Computed values

DFT (r2SCAN) run on TiWCN in I41md finished: lattice parameter a = 4.291 Å, c lattice constant = 8.705 Å, density = 10.68 g/cm3, nearest-neighbor distance averaged over all atoms = 2.103 Å
DFT (r2SCAN) run on AgBiO3 in C2/m finished: density = 7.921 g/cm3, nearest-neighbor distance averaged over all atoms = 2.161 Å, lattice parameter a = 5.718 Å, lattice constant b = 9.784 Å, c lattice constant = 6.096 Å, β (conventional cell) = 116.2 degrees; vs measured: AgBiO3 (ilmenite-type, R-3): density = 8.18 g/cm³ (296 K, from unit cell, neutron powder diffraction)
optB86b-vdW run on orthorhombic ordered Ti0.25Hf0.75B in Pmm2, no. 25 finished: formation enthalpy = -0.8 eV/atom
optB86b-vdW run on monoclinic V2ZrS5Se in Cm, no. 8 finished: net spin moment = 0.2 μB/atom
DFT-PBEsol run on orthorhombic FeAg2Br4 in Cmmm, no. 65 finished: volume = 25 Å³ per atom
B1WC run on tetragonal Zn2Pb3Te5 in I-4m2, no. 119 finished: calculated lowest direct bandgap = 1.313 eV
DFT (r2SCAN) run on tetragonal AgPdTi2 in P4/mmm, no. 123 (remark: doubtful) finished: density of states within about 0.2 eV of the Fermi energy = 1.192 states/eV per atom
WC run on rhombohedral CsN3 in R-3m, no. 166 finished: formation enthalpy = -0.4 eV/atom; vs measured: CsN3 (I4/mcm): formation enthalpy = -4.7 kcal/mol (298 K)
hybrid DFT (HSE06) run on antiperovskite SnY3C finished: density of states within about 0.4 eV of the Fermi energy = 0.371 states/eV per atom
DSH run on monoclinic TeCl3 in Cm, no. 8, 6 GPa finished: calculated bandgap energy = 4.2 eV
DFT (LDA) run on trigonal In2Pd2Sc in P-3m1, no. 164 finished: volume = 19 Å³ per atom
MACE-MPA-0 (machine-learned potential) run on rhombohedral ordered Cd0.5Zn0.5Te in R3m, no. 160 finished: formation enthalpy = -0.5 eV/atom
hybrid DFT (HSE06) run on monoclinic GaLi5O4 in P2/m, no. 10 finished: calculated lowest direct bandgap = 5.737 eV
r2SCAN+D4 run on tetragonal AuAgCs3Cl2Br3 in I4mm, no. 107 finished: electron effective mass m* = 0.44 m_e
vdW-DF-C09 run on zircon-type HfSiO4 finished: calculated bandgap energy = 5.3 eV; vs measured: HfSiO4 (amorphous): band gap = 6.0 eV
r2SCAN-L run on cubic FeBaO3, +2.4% biaxial strain parallel to (111) finished: volume = 13 Å³ per atom; vs measured: unstrained FeBaO3 (R3m): volume = 13.08 Å³/atom (293 K, diffraction)
WC run on CsZnTlCl4 in I4mm finished: directionally averaged hole effective mass (harmonic mean) = 1.825 m_e
DFT-PBEsol run on orthorhombic NiIr2La2 in Immm, no. 71 finished: calculated bandgap energy = 0.0 eV
MEAM (force field) run on monoclinic Ni5Mn in P2/m, no. 10 finished: volume = 11 Å³ per atom
DFT (r2SCAN) run on orthorhombic ordered HgSi0.25Ge0.75 in Pmm2, no. 25 finished: formation enthalpy = 0.2 eV/atom
vdW-DF-cx run on rhombohedral In2Te in R-3m, no. 166, 8 GPa finished: density of states within about 0.2 eV of the Fermi energy = 0.331 states/eV per atom
DFT-PBEsol run on tetragonal CdS in P4_2/mnm, no. 136, [110] axis strained uniaxially by -2.4% finished: strain energy = 1.927 meV/atom, σ (uniaxial, tension positive) = -0.969 GPa
hybrid DFT (HSE06) run on L12 GaFe3, +2% biaxial strain parallel to (001) finished: frequency of the lowest Γ-point optical mode (negative values denote imaginary frequencies) = 189.5 cm-1
hybrid DFT (HSE06) run on InGa4As2N2Sb in Cm finished: density of states within about 0.4 eV of the Fermi energy = 0.067 states/eV per atom
DFT (LDA) run on spinel Mg2SiO4, [111] axis strained uniaxially by -1.5% finished: strain energy = 2.269 meV/atom, σ (uniaxial, tension positive) = -4.944 GPa
PET-OMat-S (machine-learned potential) run on trigonal Nb2Ta3HfC3 in P3m1, no. 156 finished: elastic constant C44 = 68.32 GPa, isotropic Poisson ratio (VRH) = 0.307, polycrystalline longitudinal elastic wave velocity v_l = 5.254 km s⁻¹, transverse acoustic velocity v_T in polycrystalline form = 2.775 km s⁻¹, θ_D^el = 379.3 K
evGW@r2SCAN run on tetragonal ordered Cd0.5Zn0.5S in P-4m2, no. 115 finished: calculated bandgap energy = 3.0 eV
DFT-PBEsol run on tetragonal GaRh6Mo in P4/mmm, no. 123 finished: elastic constant C33 = 424.3 GPa, elastic constant C44 = 193.7 GPa, isotropic Poisson ratio (VRH) = 0.282, polycrystalline longitudinal elastic wave velocity v_l = 6.223 km s⁻¹, transverse acoustic velocity v_T in polycrystalline form = 3.431 km s⁻¹, θ_D^el = 475.8 K
PET-MAD-S 1.6 (machine-learned potential) run on scheelite-type CaMoO4 in I41/a finished: orientation-averaged phonon thermal conductivity at room temperature = 3.347 W/mK, κ_L perpendicular to c at room temperature = 3.561 W/mK, phonon thermal conductivity along the c-axis at room temperature = 2.920 W/mK, average κ_L at room temperature (isotopically pure) = 3.388 W/mK; vs measured: thermal conductivity = 0.04 W/(cm K), or 4 W/(m K) (scheelite, single crystal), thermal conductivity = 3.95 W/(m K) (in the basal plane, 295 K, quoted from Flournoy and Brixner 1965), thermal conductivity = 3.8 W/(m K) (tetragonal, along c, 300 K)
optB88-vdW run on hexagonal Mg3BaS4 in P6_3/mmc, no. 194 finished: calculated bandgap energy = 2.0 eV
OFR2 run on ZrNbMo in Imma finished: density of states within about 0.2 eV of the Fermi energy = 1.072 states/eV per atom
DFT (r2SCAN) run on monoclinic Au2InSb in Pm, no. 6, [010] axis strained uniaxially by -0.75% finished: volume = 22 Å³ per atom